First-principles data

When Sr2HfSnO6 in No. 127 is calculated with PBEsol, the average volume per atom is 13.4 Å3/atom.
When MoReS4 in P-6m2 (at 8 GPa) is calculated with PBE+D3(BJ), the average volume per atom is 15.4 Å3/atom.
We ran rev-vdW-DF2 on SnSSe in No. 164 and found that its average volume per atom is 24.6 Å3/atom.
When rutile WO2 is calculated with r2SCAN, the average volume per atom is 11.1 Å3/atom. In experiments on WO2 (P21/c), the volume is 11.09 Å³/atom (diffraction).
We ran PBE on FeIr2Sn7 in No. 42 and found that its average volume per atom is 20.9 Å3/atom.
We ran PBE on PbSi3C in No. 12 and found that its average volume per atom is 19.0 Å3/atom.
When LaC6 in No. 194 is calculated with MACE-MPA-0 (machine-learned potential), the average volume per atom is 10.8 Å3/atom.
When WS3 in No. 74 ((010) in-plane biaxial strain of +1%) is calculated with PET-OMat-S (machine-learned potential), the average volume per atom is 20.4 Å3/atom.